First-principles data

Formula, Space group, Method, Mean atomic volume [Å3/atom], measured
MoOsB, No. 62, DFT-r2SCAN, 12, -
copper iodate, No. 11, r²SCAN+rVV10, 14, -
dirubidium tetrachlorochromate, No. 14, r²SCAN+rVV10, 30, Rb2CrCl4 (I4/mmm): volume 29.78 Å³/atom (diffraction)
Cu4Ni5O9, No. 12, DFT-r2SCAN, 9, -